crystal  symmetry  system  method  remark  result  expt.
Cd2Ga2Te5  C2, monoclinic  -  r2SCAN+rVV10  -  net magnetization 0.0 Bohr magnetons per atom  -
IrSb  P63/mmc, hexagonal  -  r2SCAN  -  γ (most stable face and termination) 0.85 J/m2; work function of the most stable termination of the lowest-energy surface 4.66 eV  -
Sr5LaAlHf3Ge2O18  P3, trigonal  -  r2SCAN  -  static dielectric constant ε_0 25  -
Pd8AuAl  P4/m, tetragonal  -  r2SCAN  the magnetic order is undecided  net magnetization 0.1 Bohr magnetons per atom  -
dirubidium telluride  P-3m1, trigonal  -  r2SCAN+rVV10  -  volume 44 A^3/atom  -
TlBi2(11-21) slab  P6/mmm, hexagonal  -  r2SCAN+rVV10  -  work function 3.9 eV  -
CaSmHf3N5  P63mc  dilute O solute  r2SCAN  -  heat of solution of oxygen on the nitrogen sublattice -5.99 eV; ΔH_sol(O on N site) at saturation 0.43 eV; ΔV per O-for-N substitution -0.7 Å3  -
Fe4Co3Pt  Im-3m, cubic  -  r2SCAN  -  maximum on-site magnetic moment 3.16 μB; μ_0M 2.20 T; absolute spin polarisation at the Fermi level 65 %; FM stabilisation energy against the most favourable competing order 170.3 meV per magnetic atom  -
NaAlGe  P4/nmm  -  r2SCAN  -  volume 21 A^3/atom  volume = 21.46 Å³/atom (diffraction)
Mg2Ga4O2S5Cl2  P-3m1, trigonal  -  r2SCAN  -  E_form -1.4 eV per atom  -
Sr2Ni2ScO4Cl2F  Cmcm  -  r2SCAN+rVV10  or more  largest principal value of the conduction-band effective mass tensor 50 m_e; hole effective mass in the heaviest direction 50 m_e  -
Ba2CdMnO4(0001) slab  P3121, trigonal  -  r2SCAN+U  -  specific surface energy 0.7 J/m2  -